Simulation summary

triclinic HfMo8Ga in P-1, nonmagnetic calculation / r2SCAN / ΔH_f -0.04 eV atom⁻¹
Ca2ThS3 in P-3m1 / PBEsol / ΔH_f -2.07 eV atom⁻¹
cubic Sc3ZnC in Pm-3m / r2SCAN / ΔH_f -0.52 eV atom⁻¹
orthorhombic SiPCl in Pmn2_1 / r²SCAN+D4 / ΔH_f -0.68 eV atom⁻¹
monoclinic ScZr3S6 in C2/m / r2SCAN / ΔH_f -1.94 eV atom⁻¹
RhTe2 in C2/m / r2SCAN / ΔH_f -0.47 eV atom⁻¹
rhombohedral Rb4KBi2 in R-3m / r²SCAN+rVV10 / ΔH_f -0.49 eV atom⁻¹
CsTaF6 in Iba2, no spin / r2SCAN / ΔH_f -3.52 eV atom⁻¹
monoclinic WTeO5 in P2_1 / r²SCAN+rVV10 / ΔH_f -1.79 eV atom⁻¹
tetragonal Hf2WTc2Os in P4/mmm / r2SCAN / ΔH_f -0.50 eV atom⁻¹
Pt4CdInSi in P4/mmm / PBEsol / ΔH_f -0.51 eV atom⁻¹
monoclinic PbCr2S4 in P2/m / r²SCAN+rVV10 / ΔH_f -0.90 eV atom⁻¹
trigonal BrCl in P3_121 / r²SCAN+D4 / ΔH_f -0.10 eV atom⁻¹
monoclinic Si17N21 in C2/m / r2SCAN / ΔH_f -1.19 eV atom⁻¹
KBaCu4As4 in Cmmm / r²SCAN+rVV10 / ΔH_f -0.45 eV atom⁻¹
211 MAX phase V2AlC / r²SCAN+rVV10 / ΔH_f -0.60 eV atom⁻¹; vs lab value: formation enthalpy = -188.3 kJ/mol, or -0.4879 eV/atom (298 K, from measured equilibrium temperature)